Computed values

monoclinic TmScO₂Te (P2₁/m, monoclinic); r2SCAN meta-GGA; volume per atom 18.2 Å³ per atom
B1 CsI; r²SCAN+rVV10; electron DOS mass mde 0.35 mₑ; effective DOS Nc (T = 300 K) 5.2e+18 per cm³; energy separation between the two lowest conduction bands 1.47 eV; mh 2.3 mₑ; density of states effective mass of holes 7.0 mₑ; effective valence band density of states (300 K) 4.6e+20 per cm³
CoPtIrO6 (P-31c); r²SCAN+U; average Bader volume per Co atom 9.3 Å^3; average Bader volume per Pt atom 12.1 Å^3; average Bader volume per Ir atom 10.8 Å^3; average Bader volume per O atom 11.0 Å^3
rhombohedral BaNi₂(AsO₄)₂ (R3̄, rhombohedral); r²SCAN+U; maximum integrated spin magnetization within an atomic sphere 1.71 Bohr magnetons [experiment: ordered moment = 2 μB (for Ni, 4.2 K, neutron diffraction)]
orthorhombic TiMnCo (Imma, orthorhombic); r2SCAN meta-GGA; electronic density of states at the Fermi level N(EF) 0.54 per eV per atom
C12H16ClN5O2S (P-1); r²SCAN+rVV10; calculated Eg^dir 2.95 eV
monoclinic LaBi₃Mn₈O₂₀ (Pm, monoclinic); r²SCAN+U; stiffness coefficient c11 166 GPa; stiffness coefficient c12 94.7 GPa; stiffness coefficient c13 107 GPa; stiffness coefficient c22 286 GPa; stiffness coefficient c23 121 GPa; stiffness coefficient c33 315 GPa
Na2U3Se8 (C2/m); r²SCAN+rVV10; average Na Bader charge 0.87 e; average U Bader charge 2.00 e; average Se Bader charge -0.97 e